stannite-type CuZn2GaS4: calculated and measured properties

Volume
- lab: 19.03 Å³/atom (299 K, diffraction)
- calculated, SevenNet-0 (machine-learned potential): 19.68 Å³/atom
- calculated, PET-MAD-S 1.6+D3(BJ) (machine-learned potential): 18.79 Å³/atom
- calculated, AM05: 18.88 Å³/atom
- calculated, PET-OMat-S (machine-learned potential): 19.63 Å³/atom
- calculated, GGA-PBEsol: 18.76 Å³/atom
- calculated, TM: 18.92 Å³/atom
- calculated, r²SCAN: 19.07 Å³/atom
- calculated, HSE12s: 19.51 Å³/atom
- calculated, LDA: 18.28 Å³/atom
- calculated, HSE: 19.46 Å³/atom
- calculated, r²SCAN+D3(BJ): 18.78 Å³/atom
- calculated, GGA-PBE: 19.8 Å³/atom
- calculated, PET-OMAD-S (machine-learned potential): 18.73 Å³/atom
- calculated, r²SCAN+rVV10: 18.85 Å³/atom

Lattice constant c
- lab: 10.587 Å (299 K, diffraction)
- calculated, r²SCAN: 10.63 Å
- calculated, GGA-PBEsol: 10.59 Å

Lattice constant a
- lab: 5.363 Å (299 K, diffraction)
- calculated, r²SCAN: 5.358 Å
- calculated, GGA-PBEsol: 5.324 Å